SnBaO<sub>3</sub> (Imma, No. 74), -0.8% uniaxial strain along [001] by DFT-PBEsol => longest Sn–neighbour distance in the first coordination sphere 2.068 angstrom
TiNb7N8 (Cmmm) by DFT-PBEsol => E<sub>form</sub> -1.31 eV per atom
rutile SnO<sub>2</sub>, +2% biaxial strain in the (001) plane, other dimensions held by PBE+D3(BJ) (remark: without LO-TO splitting) => highest-frequency Γ mode without LO–TO splitting 662 cm^-1 [observed: unstrained SnO2 (rutile, P42/mnm): highest zone-centre phonon 779.2 cm⁻¹ (powder, Raman)]
WC-type NbN, +0.5% uniaxial strain along [0001] by MACE-MPA-0 (machine-learned potential) => E<sub>strained</sub> − E<sub>unstrained</sub> 0.554 meV per atom, uniaxial stress σ (positive in tension) 3.262 GPa
YZn (R-3m) by PET-OMAD-S (machine-learned potential) => Debye temperature Θ<sub>D</sub> from the average sound velocity 193.7 K [observed: YZn (Pm-3m): Debye temperature 306.8 K (single crystal, from elastic constants, single-crystal elastic constants)]
WS3 (Pm-3m) by DFT-PBEsol => second-order elastic constant C<sub>44</sub> 20.22 GPa, polycrystalline Poisson's ratio ν (Hill average) 0.324, polycrystalline P-wave velocity 5.838 km s⁻¹, transverse wave speed c<sub>T</sub> in a polycrystalline solid 2.980 km s⁻¹, Debye temperature Θ<sub>D</sub> from the average sound velocity 340.1 K
ZnCdSSe (P3m1, No. 156), -1.5% biaxial strain in the (0001) plane by DFT-PBEsol => average volume per atom 23.4 Å^3/atom
HfZrTi2O8 (Pmm2), +4.5% shear strain between [001] and [010] by r2SCAN+D3(BJ)-ATM => theoretical smallest valence-to-conduction band gap at the same k-point 2.652 eV
AgC12, sheet by DFT-PBEsol (remark: doubtful: differences from other cells or methods may come from unequal k-meshes, smearings or other settings; without LO-TO splitting) => highest-frequency Γ mode without LO–TO splitting 1605 cm^-1
double perovskite Cs2CuBiCl6 (Fm-3m), at 2 GPa by GLLB-SC => theoretical smallest valence-to-conduction band gap at the same k-point 3.392 eV
SnMgO<sub>2</sub> (P4mm, No. 99), on the lattice of CdSnO2 by HSE06@PBE => theoretical VBM–CBM gap 2.19 eV
γ-Co<sub>2</sub>SiO<sub>4</sub>, +3% biaxial strain in the (001) plane by DFT (LDA) => magnetic moment per atom 0.86 μB/atom